C3H12GaN (R3m): calculated and measured properties

Lattice constant c: calculated: HSE06+D3 6.623 Å; rVV10 6.569 Å | expt.: 6.665 Å (150 K, diffraction)
Volume: calculated: SCAN+rVV10 8.921 Å³/atom; rev-vdW-DF2 9.31 Å³/atom; r²SCAN+D3(BJ) 9.011 Å³/atom; r²SCAN+rVV10 9.13 Å³/atom; BEEF-vdW 10.5 Å³/atom; rVV10 9.174 Å³/atom; r²SCAN+D4 9.256 Å³/atom; HSE06+D3 9.34 Å³/atom; PBEsol+D3(BJ) 8.706 Å³/atom; vdW-DF2 9.728 Å³/atom; PET-MAD-S 1.6+D3(BJ) (machine-learned potential) 9.552 Å³/atom; LDA 8.188 Å³/atom; vdW-DF3-opt1 8.927 Å³/atom; HSE06+D3(BJ) 9.102 Å³/atom | expt.: 9.78 Å³/atom (150 K, diffraction)
Lattice constant a: calculated: rVV10 9.068 Å; HSE06+D3 9.11 Å | expt.: 9.297 Å (150 K, diffraction)